Computed values

Na3In2CoO6 (C2/m), N substituting for O (6-fold site), 16.7% N
functional: HSE06
computed gap between filled and empty levels: 1.553 eV
net spin moment of the cell: 1 μB
largest spin moment on one atom: 0.478 μB

IrCu3 (Pm-3m, #221)
functional: GGA-PBEsol
density of states within about 0.4 eV of the Fermi level: 0.746 states/eV per atom
shear modulus (Hill average): 66.18 GPa
Young's modulus (Hill average): 180.2 GPa
highest zone-centre vibration of the computed cell: 249.9 cm⁻¹
Drude plasma energy (mean over directions): 5.217 eV
resistivity times mean free path, ρλ (mean over directions): 7.987 10⁻¹⁶ Ω m²

L10 FeNi (P4/mmm, #123), (110) slab, d_slab = 5.2 Å
functional: LDA
work function: 4.7 eV

HfSiC2 (R3m, #160), (11-20) slab, d_slab = 5.0 Å
functional: r²SCAN
mean distance to the nearest neighbour: 1.921 Å
distance between the film's outermost nuclei: 3.543 Å
shortest distance between two atoms: 1.804 Å

SnNiAg2 (P4/nmm, #129), (100) slab, d_slab = 8.4 Å
functional: GGA-PBE
work function: 4.4 eV

tetragonal WO3 (P4/ncc, #130)
functional: PET-OMat-S (machine-learned potential)
volume: 14 Å³ per atom
lab value: volume 13.74 Å³/atom (diffraction)

Ga5PAs2Sb2 (R3m, #160), (11-20) slab, d_slab = 6.2 Å
functional: HSE03
ionization potential: 5.2 eV

zircon-type ScPO4, (110) slab, d_slab = 4.7 Å
functional: r²SCAN+rVV10
electron affinity: 3.5 eV

simple cubic Ge
functional: GGA-PBE
density of states within about 0.2 eV of the Fermi level: 0.459 states/eV per atom
mean Fermi velocity: 14.19 10⁵ m/s

SnHfS2Se2 (Pm, #6), sheet, 1-layer
functional: vdW-DF-C09
remark: doubtful
work function: 6.2 eV

Al2V3TiC2 (P3m1, #156), Cd_Al center (next to 6 Al and 6 V), sublattice concentration 1/8
functional: r²SCAN
substitution energy: 1.1 eV

PdCoSi2 (P21, #4), (100) slab, d_slab = 9.2 Å
functional: GGA-PBEsol
work function: 4.7 eV

TaSbO5 (C2/m, #12), neutral V_Ta center, 28-atom host supercell
functional: GGA-PBE
remark: doubtful: the moment doesn't fit the electron count, so bands are partly filled on this k-mesh
net spin moment of the cell: 4.867 μB
largest spin moment on one atom: 0.840 μB

AlGaAsSb (P3m1, #156), (11-20) slab, d_slab = 8.5 Å
functional: LDA
ionization potential: 5.3 eV

GaIn4PAs4 (R3m, #160)
functional: SevenNet-l3i5 (machine-learned potential)
shear modulus (Hill average): 24.21 GPa
Young's modulus (Hill average): 62.74 GPa
elastic constant C11: 86.09 GPa
elastic constant C12: 35.01 GPa
elastic constant C13: 31.49 GPa
elastic constant C33: 92.67 GPa

Co3Hf3Ge2Si (P-6, #174)
functional: MACE-MPA-0 (machine-learned potential)
shear modulus (Hill average): 86.37 GPa
Young's modulus (Hill average): 222.4 GPa
elastic constant C11: 258.1 GPa
elastic constant C12: 111.9 GPa
elastic constant C13: 142.8 GPa
elastic constant C33: 261.7 GPa

CoFe4 (R-3m, #166), (10-11) slab, d_slab = 6.2 Å
functional: GGA-PBE
remark: doubtful
computed band gap: 0.0 eV

PtSTe (P3m1, #156), neutral Pt_S center, 27-atom simulation cell, with respect to the elemental phases
functional: optB88-vdW
remark: doubtful: it includes the strain energy of another functional's geometry
formation energy: 0.7 eV

SnZr2HfO8 (P-1, #2)
functional: HSE06
remark: doubtful: it includes the strain energy of another functional's geometry
energy of mixing from HfZr3O8 and HfSn3O8 in the C2/m structure: 11.96 meV/atom

3R-NbS2 (R3m), sheet, 2 layers
functional: r²SCAN+D3(BJ)
work function: 6.3 eV

Rh2ThSi2 (I4/mmm, #139)
functional: GGA-PBEsol
volume: 17 Å³ per atom

HfSSe (P3m1), P substituting for Se, 1 in 9
functional: LDA
remark: doubtful: it includes the strain energy of another functional's geometry
substitution energy: 2.0 eV

SnAgIn2Au (Amm2, #38)
functional: r²SCAN
remark: doubtful: it includes the strain energy of another functional's geometry
energy of mixing from AuIn2Sn2 and AuIn2Ag2 in the Fmm2 structure: 21.72 meV/atom

Sn2GeSiO8 (Imm2, #44)
functional: MACE-MPA-0 (machine-learned potential)
shear modulus (Hill average): 94.00 GPa
Young's modulus (Hill average): 242.3 GPa